DFT results

Calculations on MnFe3PdPt5 (space group Pmm2) with MACE-MPA-0 (machine-learned potential) (remark: not the ground state) yield a shear modulus (Hill average) of 75.71 GPa, a Young's modulus (Hill average) of 201.3 GPa, a Poisson's ratio (Hill average) of 0.330, a longitudinal speed of sound in a polycrystal of 4.474 km/s, a transverse speed of sound in a polycrystal of 2.256 km/s and an elastic Debye temperature of 308.4 K.
Calculations on AlSb (space group No. 205) with WC yield a shear modulus (Hill average) of 30.86 GPa, a Young's modulus (Hill average) of 77.89 GPa, an elastic constant C11 of 92.91 GPa, an elastic constant C12 of 35.36 GPa, an elastic constant C44 of 32.33 GPa and a Poisson's ratio (Hill average) of 0.262. As measured, AlSb (F-43m) has a shear modulus of 31.9 GPa and a Poisson's ratio of 0.26 (polycrystal, 298 K). As measured, AlSb (zincblende, F-43m) has a Young's modulus of 79.4 GPa (isotropic polycrystal average).
With PET-OMat-S (machine-learned potential), we obtain for Y2CoReCSi2 (space group No. 8) a shear modulus (Hill average) of 69.80 GPa, a Young's modulus (Hill average) of 177.0 GPa, a Poisson's ratio (Hill average) of 0.268, a longitudinal speed of sound in a polycrystal of 5.574 km/s, a transverse speed of sound in a polycrystal of 3.139 km/s and an elastic Debye temperature of 408.9 K.
Calculations on Ba3GeO5 (space group No. 215) with rigid-ion Morse (force field) yield a shear modulus (Hill average) of 25.37 GPa, a Young's modulus (Hill average) of 66.29 GPa, an elastic constant C11 of 78.57 GPa, an elastic constant C12 of 46.27 GPa, an elastic constant C44 of 34.34 GPa and a Poisson's ratio (Hill average) of 0.306.